Simulation summary

Within PBE, SiC (P-6m2) is found to have a density of 3.646 g cm⁻³, a mean nearest-neighbour distance of 2.095 Å, a unit cell dimension a of 2.861 Å, a lattice parameter c of 2.575 Å and a minimum Si–neighbor distance d_min of 2.095 Å. Measurements on SiC (carborundum) find a density of 3.17 g/cm³.
Within PBE, trigonal ordered In₀.₅Ga₀.₅P (P3m1, No. 156) is found to have a V/N of 23.8 Å³/atom.
Within PBE, orthorhombic In₂ScN₃ (Cmc2₁, No. 36) (uniaxial [001] strain of +1%, laterally clamped) is found to have a calculated smallest direct gap of 1.647 eV.
Within vdW-DF-cx, corundum-type Ga₂O₃ (uniaxial [112̄0] strain of +2.4%, laterally clamped) (remark: doubtful) is found to have a directional harmonic mean hole mass ⟨1/mh*⟩⁻¹ of 1.374 m₀.
rhombohedral RuV₂TiO₆ (R3, No. 146) (+1% (0001) biaxial strain) was studied in PBEsol, where its electronic density of states near the Fermi level (within about 0.2 eV) equals 0.494 states/eV per atom, its spin polarization near EF equals 81.14 %, its maximum site-projected spin moment equals 1.654 Bohr magnetons, its E(ε) − E(0) equals 1.241 meV atom⁻¹ and its ⟨σ∥⟩ (tension positive) equals 2.080 GPa.
Within CHGNet 0.3.0+D3(BJ) (machine-learned potential), zinc blende CuCl (-1.5% (110) biaxial strain) is found to have a lowest zone-center optical phonon frequency (negative if imaginary) of 154.4 cm^-1.
orthorhombic CuCsCl₃ (C222₁, No. 20) (+1% (001) biaxial strain) was studied in PBE+D3(BJ), where its calculated Eg equals 0.41 eV. Measurements on CuCsCl3 (hexagonal, P6122) find an optical gap of 2.2 eV (film, 298 K, direct, UV-Vis Tauc plot).
rhombohedral Pb₇S₄Se₃ (R3̄m, No. 166) (ordered, space group R3̄m, 43% unlike pairs) was studied in PET-OMat-S (machine-learned potential), where its V/N equals 28.3 Å³/atom.
Within PBE, trigonal Bi₃Se₂S (P3̄m1, No. 164) (remark: doubtful) is found to have an electronic density of states near the Fermi level (within about 0.2 eV) of 0.478 states/eV per atom.
Within HSE06@PBE, monoclinic Hg₃S₂Se (C2, No. 5) is found to have a calculated smallest direct gap of 1.580 eV.
Within PBEsol, tetragonal ordered AlP₀.₅Sb₀.₅ (P4̄m2, No. 115) is found to have a compression modulus of 68 GPa.
trigonal ReMoSSe₃ (P3m1, No. 156) (pressurized to 2 GPa) was studied in PBE+D3(BJ), where its calculated Eg equals 0.00 eV.
Within HSE06@PBE, monoclinic B₁₂GeC₂ (Cm, No. 8) (+2.4% [001] uniaxial strain) is found to have a calculated smallest direct gap of 2.922 eV.
tetragonal In₄La₃Ge (I4/mcm, No. 140) (-0.75% (110) biaxial strain) was studied in CHGNet 0.3.0 (machine-learned potential), where its V/N equals 28.6 Å³/atom.
orthorhombic ordered InTe₀.₅S₀.₅ (Ima2, No. 46) (pressurized to 4 GPa) was studied in r2SCAN, where its largest Te–ligand distance in the first coordination shell equals 2.794 Å and its relative volume variation equals -11.69 %.
orthorhombic TaFeO₄ (Cmm2, No. 35) was studied in HSE06 (remark: not the ground state), where its maximum site-projected spin moment equals 4.264 Bohr magnetons. Experiment gives TaFeO4 (P42/mnm) an ordered moment of 2.96 μB (for Fe, 77 K).
Within GLLB-SC, Ba2BiSbO6 (Fm-3m) (+2.4% biaxial strain in the (001) plane) is found to have a directional harmonic mean hole mass ⟨1/mh*⟩⁻¹ of 0.639 m₀.
Within rSCAN, orthorhombic GaScYN₃ (Imm2, No. 44) is found to have a calculated smallest direct gap of 2.029 eV.
Within rev-vdW-DF2, trigonal GeBi₂Sb₂Se₇ (P3̄m1, No. 164) is found to have a density of 6.579 g cm⁻³, a mean nearest-neighbour distance of 2.864 Å, a unit cell dimension a of 4.094 Å, a lattice parameter c of 22.38 Å and a mean distance between the Se site and its first-shell neighbors of 2.926 Å.
orthorhombic ordered W₀.₆Mo₀.₄ (Fmmm, No. 69) (+2% (001) biaxial strain) was studied in EAM (force field), where its V/N equals 16.2 Å³/atom.
monoclinic ordered Ge₀.₅Si₂.₅N₄ (Pm, No. 6) (-1% (001) biaxial strain) was studied in LDA, where its calculated smallest direct gap equals 4.321 eV.
rhombohedral ZnSiPBi (R3m, No. 160) was studied in PBE, where its ΔHf equals 0.22 eV/atom.
MgSnN2 (R3m) (+2% biaxial strain in the (11-20) plane) was studied in PET-MAD-S 1.6 (machine-learned potential), where its E(ε) − E(0) equals 8.600 meV atom⁻¹ and its ⟨σ∥⟩ (tension positive) equals 4.897 GPa.
Within PBEsol, rhombohedral InScO₃ (R32, No. 155) (uniaxial [11̄00] strain of +1%, laterally clamped) is found to have a mean nearest-neighbour distance of 2.098 Å, a shortest Sc–X distance (X in the first shell) of 2.070 Å and a largest Sc–ligand distance in the first coordination shell of 2.194 Å.
trigonal VNb₄ZrN₆ (P3m1, No. 156) was studied in PBE, where its electronic density of states near the Fermi level (within about 0.4 eV) equals 0.529 states/eV per atom.
Within RPBE, rhombohedral ordered HgS₀.₄Se₀.₄Te₀.₂ (R3m, No. 160) is found to have a V/N of 32.3 Å³/atom.
tetragonal BaMnAsBi (I4/mmm, No. 139) was studied in PBEsol, where its ΔHf equals -0.59 eV/atom.
Within PBEsol, tetragonal PbHfSr₂O₆ (P4/m, No. 83) is found to have a directional harmonic mean hole mass ⟨1/mh*⟩⁻¹ of 1.149 m₀.
Within PBE, rhombohedral Cr₂BiYO₆ (R3, No. 146) (+3.6% (0001) biaxial strain) is found to have a lattice strain Δd/d0 of the (0001) planes of -4.580 %.
tetragonal NbLaO₄ (P4̄m2, No. 115) was studied in PBEsol, where its V/N equals 12.3 Å³/atom. When NbLaO4 (C2/c) is measured, the volume is 13.85 Å³/atom (diffraction).
monoclinic Nb₂TaHfN₄ (C2/m, No. 12) (+1% [100] uniaxial strain) was studied in PET-OMat-S (machine-learned potential), where its E(ε) − E(0) equals 0.757 meV atom⁻¹ and its uniaxial tensile stress (negative in compression) equals 2.163 GPa.
Within PBE, NbWO4 (I-4m2) is found to have an electronic density of states near the Fermi level (within about 0.2 eV) of 0.248 states/eV per atom.